rock-salt SnAs (space group Fm-3m), (210) surface by DFT (r2SCAN) => work function 4.48 eV
ThNCl(001) slab (space group P4/nmm) by r²SCAN+rVV10 => semilocal ionisation energy 6.04 eV, semilocal electron affinity 3.30 eV
Ni3TcGe4(011) slab (space group Pm) by RPBE => adsorption energy of H by RPBE -0.36 eV
diamond (C) containing 10^19 B atoms/cm³, synthesized in 10^−1 bar of hydrogen at 1100 °C and subsequently heat-treated at 600 °C by VASP (PBEsol) (remark: hydrogen from H2 or its compound with the anion, whichever gives it the lower chemical potential) => log10 of the holes per cm³ 17.73, log10 of the solubility per cm³ 19.41, supersaturation -0.200 eV
proton form of cadmium-substituted AlAsO4 of framework type ATO by r²SCAN-D4 => binding of NH3 104 kJ/mol, binding of H2O 81.3 kJ/mol, binding of PH3 70.4 kJ/mol
AlIn3Sb4 with −0.6% applied strain by golden rule with model ε(q) on k·p from HSE with spin-orbit coupling, exact exchange interpolated by composition => log10 of the direct electron Auger coefficient Cn -29.17 cm⁶/s, log10 of the direct hole Auger coefficient Cp -28.64 cm⁶/s
MoK2O4 (space group C2/m) by G0W0@r²SCAN (with r²SCAN's spin-orbit coupling added) => computed least direct gap by G0W0 with spin-orbit coupling 7.62 eV, computed excess of the least direct gap over the band gap by G0W0 with spin-orbit coupling 0.21 eV
ZnF2 (space group P-3m1) by r²SCAN+rVV10 => net moment 0.00 μB/atom
Zn3AcP3 (space group Pnma) by r²SCAN+rVV10 => energy of formation -0.75 eV/atom
Cr2BrCl2F (space group Pm) by r²SCAN+rVV10 => volume 22.3 Å³/atom
Al2Ga2Pt3Pd (space group P21) by DFT (r2SCAN) => volume 14.6 Å³/atom
Ta2BaO6 (space group Amm2) by hybrid DFT (HSE06) => computed band gap 3.84 eV; vs measured: Ta2BaO6 (orthorhombic): band gap 4.1 eV
LuScAl2O6 (space group Pmn21) by DFT (r2SCAN) => hole self-trapping energy 0.47 eV, depth of the self-trapped hole's level 1.59 eV
C40 NbGe2, helium at an interstitial site (He_i) by DFT (r2SCAN) => binding energy of one added He atom -3.63 eV, volume that one added He atom takes up 11.4 Å³, change of the cell's net moment with one He atom added 0.00 μB
rhombohedral AlBiO3, start: r²SCAN by G0W0@r²SCAN => least direct gap by G0W0 from r2SCAN 4.41 eV, excess of the least direct gap over the band gap by G0W0 from r2SCAN 0.07 eV
NbTlF6 (space group R-3) by DFT (r2SCAN) => density 5.27 g/cm³, energy above competing phases -46 meV/atom, cohesive energy 4.82 eV/atom
Ta2Ti5C2N6 (space group P1) by DFT (r2SCAN) => volume 10.4 Å³/atom
RhNi3Sb8 (space group P2/m) by DFT (r2SCAN) => density 8.07 g/cm³, energy above competing phases 23 meV/atom, cohesive energy 3.58 eV/atom, states at Fermi level 0.36 per eV per atom
CuPd2Fe3Sb3 (space group Cm) by DFT (r2SCAN) => largest atomic moment 3.38 μB, magnetisation 0.00 T, size of the spin polarisation at Fermi level 0.0 %, lead of parallel spins over the best other order -61 meV per magnetic atom
rhombohedral La2NiMnO6 (space group R-3) by r²SCAN+U => energy of formation -2.84 eV/atom
Be center in Al12Ga24N36 by VASP (PBE+U) => level above the valence edge 0.6933 eV, DLTS peak temperature 272 K, luminescence energy 2.21 eV, radiative electron capture coefficient 0.210 10⁻¹³ cm³/s
AuScSi (space group P-6m2) by DFT (PBE) => volume 17.9 Å³/atom; vs measured: volume 17.42 Å³/atom (diffraction)
CaSnB2O6 (space group R-3) by r²SCAN+rVV10 => mean electron mass 0.71 m_e
In3Ni2 (space group P-3m1) by DFT (r2SCAN) => density 8.72 g/cm³, energy above competing phases -21 meV/atom, cohesive energy 3.52 eV/atom, states at Fermi level 0.31 per eV per atom
ZnMo6S8 (space group P1), (100) surface by DFT (r2SCAN) => surface energy 0.44 J/m2
Al4CoTc (space group Cmmm) by DFT (r2SCAN) => volume 13.4 Å³/atom
CdTe doped with phosphorus (10^17 cm⁻³) and sulfur (10^17.5 cm⁻³) at a growth temperature of 900 °C and an anion share of 0.1 by VASP (PBEsol) => log10 of the holes per cm³ 16.93, log10 of the compensating charge per cm³ 16.34, supersaturation -0.819 eV
Ba3PtO (space group Pnma) by r²SCAN+rVV10 => energy of formation -1.50 eV/atom
Rh7Si6Te8 (space group P21/c) by DFT (r2SCAN) => energy of formation -0.53 eV/atom
V2CP MAX phase(10-12) slab (space group P63/mmc) by r²SCAN+rVV10 => surface energy 2.66 J/m2
Au12Cu5Cs2 (space group R-3m) by DFT (PBE) => volume 19.8 Å³/atom
LiAsO3 (space group C2/c) by r²SCAN+rVV10 => energy of formation -1.73 eV/atom